At the PET-OMat-S (machine-learned potential) level, trigonal ordered CuCl0.5Br0.5 (space group P3m1, #156) shows an average volume per atom of 21.4 Å^3/atom.
At the PBE+D3(BJ) level, monoclinic ordered WS1.25Se0.75 (space group Pm, #6) (Pm configuration, 45% heteroatomic pairs) shows an average volume per atom of 18.4 Å^3/atom.
According to rev-vdW-DF2, monoclinic SnGeSb4Te8 (space group P2/m, #10) (under uniaxial strain of +0.75% in the [100] direction) has an average volume per atom of 32.0 Å^3/atom.
At the SevenNet-l3i5 (machine-learned potential) level, rhombohedral BeAg4O6 (space group R-3m, #166) shows an average volume per atom of 15.0 Å^3/atom.
According to PET-OMAD-S+D3(BJ) (machine-learned potential), hexagonal ordered AlTe0.5Se0.5 (space group P63mc, #186) has an average volume per atom of 26.1 Å^3/atom.
In the lab, unstrained BaTiO3 (R3m) shows a volume of 12.84 Å³/atom (diffraction). According to CHGNet 0.3.0+D3(BJ) (machine-learned potential), rhombohedral BTO (-0.8% (10-10) biaxial strain) has an average volume per atom of 13.1 Å^3/atom.
According to DFT-PBE, tetragonal GaBP2 (space group P-4m2, #115) (Pmm2 configuration, 67% heteroatomic pairs) has an average volume per atom of 15.9 Å^3/atom.
At the DFT-PBEsol level, monoclinic HfZr4NbN6 (space group Cm, #8) (-1.5% (001) biaxial strain) shows an average volume per atom of 11.3 Å^3/atom.
At the DFT (r2SCAN) level, rhombohedral LaIr3 (space group R-3m, #166) (pressurized to 4 GPa) shows an average volume per atom of 18.2 Å^3/atom.
At the SevenNet-l3i5 (machine-learned potential) level, monoclinic LaTi2RuO6 (space group Cm, #8) (remark: doubtful) shows an average volume per atom of 12.1 Å^3/atom.
According to rev-vdW-DF2, trigonal TiSn2SSe5 (space group P3m1, #156) has an average volume per atom of 24.3 Å^3/atom.
Measurements on unstrained LuVO4 (I41/amd) find a volume of 12.80 Å³/atom (298 K, diffraction). According to PET-OMat-S (machine-learned potential), zircon-type lutetium orthovanadate (under uniaxial strain of +1.5% in the [001] direction) has an average volume per atom of 13.1 Å^3/atom.